Calculated properties

Within r2SCAN, K3GaSiO5 (Pna21) is found to have a K_0 of 50 GPa.
monoclinic Tl5Cu4Sc10S20 (thallium copper scandium sulfide) (P2/m) was studied in r²SCAN+rVV10, where its K_0 equals 54 GPa.
1T-TiS2 was studied in r²SCAN+rVV10, where its K_0 equals 42 GPa. As measured, TiS2 (P-3m1) has a bulk modulus of 45.9 GPa (by x-ray diffraction under pressure).
Within r²SCAN+rVV10, trigonal CsTh2AsP2 (P-3m1) is found to have a K_0 of 54 GPa.
rhombohedral intermetallic YCo (R-3m) was studied in r2SCAN, where its K_0 equals 59 GPa.
tetragonal ordered CdTe0.5S0.5 (I-42d) was studied in r2SCAN, where its K_0 equals 49 GPa.
CsHfW2Si6N12 (P-62m) was studied in r2SCAN, where its K_0 equals 109 GPa.
Rb7Bi6ScHf2O18 (P-31m) was studied in r2SCAN, where its K_0 equals 32 GPa.